InSbSe2Te (R3m), under biaxial strain of -2% in the (0001) plane by GW (G0W0@PBE) (remark: doubtful: the step to a band edge, which was taken from another method's bands, may not hold here) -> calculated minimum direct band gap 0.398 eV
ScMgBiSb (P4/nmm) by PET-OMat-S (machine-learned potential) -> compression modulus 50 GPa
Hg6S3Te2Se (P31m) by DFT (PBE) -> compression modulus 41 GPa
Bi5SbS6 (P3m1) by PBE+D3(BJ) -> calculated E_g 0.00 eV
MgZn5STe5 (P3m1) by DFT (r2SCAN) -> harmonic mean of the directional hole effective masses 0.327 m_e, shear modulus (VRH average) 21.56 GPa, VRH-averaged elastic modulus E 56.47 GPa, second-order elastic constant C11 78.91 GPa, second-order elastic constant C12 36.51 GPa
ordered Ba0.5Sr0.5RuO3 (P4/mmm), at 3 GPa by DFT (PBEsol) -> magnetization M 0.34 μB/atom
TiTaO4 (P-4m2), at 12 GPa by DFT (PBEsol) -> density of electronic states g(E) within roughly 0.2 eV on either side of the Fermi level 0.728 states/eV per atom, spin polarisation near the Fermi level 79.65 %, largest local spin magnetic moment μ_spin 0.650 μB
Cd3Zn3S5Se (P3m1) by DFT (PBEsol) -> D_calc 4.765 g/cm3, mean nearest-neighbor separation 2.403 Å, cell parameter a 3.963 Å, cell length c 19.80 Å, mean Cd-site bond distance (CN = 4) 2.515 Å
Si2CGe (Cm), under biaxial strain of +2% in the (001) plane by DFT (PBEsol) -> first-shell Ge bond distance (max.) 2.451 Å, (001) out-of-plane strain -1.258 %
Cd3Hg2Zn2Te7 (R3m), under biaxial strain of +2.25% in the (0001) plane by DFT (PBE) -> (0001) out-of-plane strain -1.566 %
Cs3V2F9 (P63/mmc) by PBE+U -> formation enthalpy -3.20 eV per atom
Rb2Se3 (Cmc21), uniaxially strained by -0.75% along [010] by DFT (PBEsol) -> volume per atom 32.1 A^3/atom [measured: unstrained Rb2Se3 (Cmc21): volume = 34.02 Å³/atom (diffraction)]
ordered Hg0.5Cd0.5S0.75Se0.25 (P3m1) by PBE+D3 -> volume per atom 26.6 A^3/atom
tin(IV) sulfide, free-standing 2D crystal by HSEsol -> ionisation energy 7.44 eV
barium hafnium sulfide (I4/mcm) by DFT (PBE) -> formation enthalpy -1.85 eV per atom
barium pernitride (C2/c), uniaxially strained by -3.6% along [100] by DFT (r2SCAN) -> cell parameter a 6.907 Å, b 4.468 Å, cell length c 7.366 Å, D_calc 5.012 g/cm3, mean nearest-neighbor separation 1.694 Å, shortest Ba–neighbor distance in the first coordination shell 2.644 Å [measured: BaN2 (C2/c): a = 7.161, b = 4.378, c = 7.219 Å (298 K, powder X-ray diffraction, on the paper's own axes)]